{"formula": "AlPtBa", "sg": "P6̄m2", "xc": "DFT-r2SCAN", "magnetic moment per atom [μ_B/atom]": 0.00}
{"formula": "MoBa₃O₆", "sg": "P2₁/c", "case": "(112̄) slab", "xc": "the study of adsorption in HSE06+D4 (starting from r²SCAN's structures)", "H* adsorption energy ΔE_ads (hybrid DFT, HSE06+D4) [eV]": -1.00}
{"formula": "NaPaSb2", "sg": "R-3m", "xc": "r²SCAN+rVV10", "enthalpy of formation [eV per atom]": -0.53}
{"formula": "Ga₂ZnP₂S", "sg": "Pmn2₁", "xc": "derived from a search for surface states (r²SCAN)", "surface band gap as a percentage of the bulk gap at the semi-local level [%]": 97}
{"formula": "BeY₂B₂O₇", "sg": "P4̄2₁m", "xc": "DFT-HSE06", "computed Eg^dir [eV]": 7.14}
{"formula": "SiAsSe", "sg": "Pnna", "xc": "HSE06+D3", "computed Eg^dir [eV]": 2.89, "computed band gap in the presence of spin-orbit coupling [eV]": 2.72, "ρ [g/cm³]": 4.23, "decomposition energy (negative if stable) [meV per atom]": 17}
{"formula": "Pd₃As", "sg": "I4̄", "xc": "DFT-HSE06", "magnetic moment per atom [μ_B/atom]": 0.00}
{"formula": "Sr₂Ca₂Be₃SO₄F₁₂", "sg": "P1", "xc": "a hybrid's calculation of manganese's light (HSE06 ΔSCF on r²SCAN+U's structure, scaled to measurement)", "Mn²⁺ emission energy [eV]": 2.47}
{"formula": "Pd₁₂Ta", "sg": "Im3̄", "case": "(100) slab", "xc": "DFT-r2SCAN", "surface energy [J m⁻²]": 1.72}
{"formula": "NiB", "sg": "I41/amd", "case": "(112) surface, no spin", "xc": "DFT-r2SCAN", "E_vac − EF [eV]": 5.28}
{"formula": "GeSi₃", "sg": "Pmma", "xc": "r²SCAN+rVV10", "mean atomic volume [Å3/atom]": 20.6}
{"formula": "high-temperature monoclinic BiPO₄", "case": "(101) slab", "xc": "r²SCAN+rVV10", "surface energy [J m⁻²]": 0.66}
{"formula": "Al₂BeSiN₄", "sg": "I4̄", "case": "(100) slab", "xc": "DFT-r2SCAN", "surface energy [J m⁻²]": 4.55}
{"formula": "enargite (Cu₃AsS₄)", "xc": "DFT-r2SCAN", "magnetic moment per atom [μ_B/atom]": 0.00}
{"formula": "Mo₅O₂S₈", "sg": "Cmcm", "xc": "DFT-r2SCAN", "modulus of elasticity in shear [GPa]": 28, "Young's modulus [GPa]": 70}
{"formula": "W₁₁OsAl₈O₄₈", "sg": "P1", "xc": "r²SCAN0", "mean atomic volume [Å3/atom]": 15.0}
{"formula": "NbScGe₂", "sg": "Pmn2₁", "xc": "r²SCAN+rVV10", "magnetic moment per atom [μ_B/atom]": 0.00}
{"formula": "VCu₃O₄", "sg": "Pmn2₁", "case": "(010) slab", "xc": "r²SCAN+U", "E_ads (H₂O, metal/metalloid ion site) [eV]": -0.45, "E_ads (NH₃, metal/metalloid ion site) [eV]": -0.68, "adsorption energy difference (H₂O minus NH₃) at a metal or metalloid cation site [eV]": 0.23}
{"formula": "SnCo", "sg": "Pnma", "experiment": "SnCo (P6/mmm): formation enthalpy -7 kcal/mol (298 K)", "xc": "DFT-r2SCAN", "enthalpy of formation [eV per atom]": 0.15}
{"formula": "K₅Mo₂O₈(OH)·H₂O", "sg": "P2₁/m", "xc": "DFT-r2SCAN", "computed band gap Eg [eV]": 3.86}
{"formula": "ZrHf₂InRb₄SbO₁₂", "sg": "P3m1", "xc": "DFT-r2SCAN", "computed band gap Eg [eV]": 3.75}
{"formula": "SbPSeS₂", "sg": "P2₁/c", "xc": "r²SCAN+D4", "mean atomic volume [Å3/atom]": 25.6}
{"formula": "K2ZnSnO3", "sg": "P213", "xc": "DFT-r2SCAN", "bulk elastic modulus [GPa]": 32}
{"formula": "Mo₃AlSi₂ON₈H₃", "sg": "Cm", "case": "(111) slab", "xc": "r²SCAN+D4", "remark": "may be polar", "surface energy [J m⁻²]": 3.11}